Calculated properties

Q: What does r²SCAN, against HSE06's band edges give for a H interstitial in Sr3Ga3Ge2TaO14 (space group #150)?
A: The E_C − E_D is 1.27 eV, the acceptor ionisation energy (E_A − E_V) is 4.10 eV, the depth of the defect's deepest level from the nearer band edge is 1.27 eV and the formation energy of interstitial H⁺ with the Fermi level at the valence band maximum (H2 gas reference) is -2.26 eV.

Task: estimate the band alignment in G0W0 (on r²SCAN's bands) result for the (100) facet of calcio-olivine (Ca2SiO4).
Answer: G₀W₀ ionization energy (IE) of the lowest-energy facet 6.57 eV and electron affinity χ of the lowest-energy surface from G_0W_0 -0.71 eV

In experiments on NaBiO3 (R-3), the band gap is 2.6 eV.
Task: estimate the HSE06 result for NaBiO3 (space group #201).
Answer: calculated energy band gap 2.16 eV

Q: What does PET-MAD corrected by r²SCAN+U, by classical dynamics give for Rb2SrPbF6 (space group P21/c) (element: F, temperature: 800, vacancies: 2)?
A: The log10 of the F tracer diffusion coefficient (or its upper bound) at 800 K with 2% F vacancies, from MD with a DFT-corrected potential is -6.12 cm²/s, the log₁₀ of the MD-simulated 800 K F ionic conductivity σ (F vacancy fraction 2%, DFT-corrected machine-learning potential, may be an upper limit) is -1.64 S/cm and the activation energy of fluorine self-diffusion with 2% vacancies on the fluorine sublattice from molecular dynamics with a DFT-corrected interatomic potential is 0.41 eV.

Task: estimate the r2SCAN result for LiMgN (space group Pnma) (elements: metals).
Answer: minimum anti-site pair energy 0.56 eV

Q: What does r2SCAN give for Ca2ZnGa (space group #26)?
A: The total magnetic moment per atom is 0.00 Bohr magnetons per atom.

Q: What does r2SCAN give for a neutral missing O atom in La2CrRuO6 (space group #14)?
A: The change in net spin moment caused by a single vacancy is 0.00 μB.

Task: estimate the DD-r²SCANH with spin-orbit coupling result for Cu3Cd2Al3Te6Se2 (space group P2).
Answer: calculated energy band gap 1.70 eV

Task: estimate the r2SCAN result for Al2Mo3O12 (space group #167).
Answer: r2SCAN electronic dielectric constant 2.90

Task: estimate the r2SCAN result for the (111) facet of Nd2Ni2In (space group #65) (without spin polarization).
Answer: specific surface energy 1.07 J m⁻²

Q: What does HSE06 give for Na3MgAlSnO6 (space group #5)?
A: The calculated E_g^dir is 5.40 eV and the calculated band-gap energy (incl. SOC) is 5.27 eV.

Task: estimate the the study of a defect in HSE06 (with r²SCAN+rVV10's lattice and size correction) result for an Al-on-Sn substitution in CaMgSn2N4 (space group #166).
Answer: HSE06 donor charge transition level below the conduction band minimum 2.38 eV, defect acceptor charge transition level (CTL) relative to E_V from the HSE06 hybrid functional 0.59 eV and HSE06 depth of the defect's deepest level from the nearer band edge 0.59 eV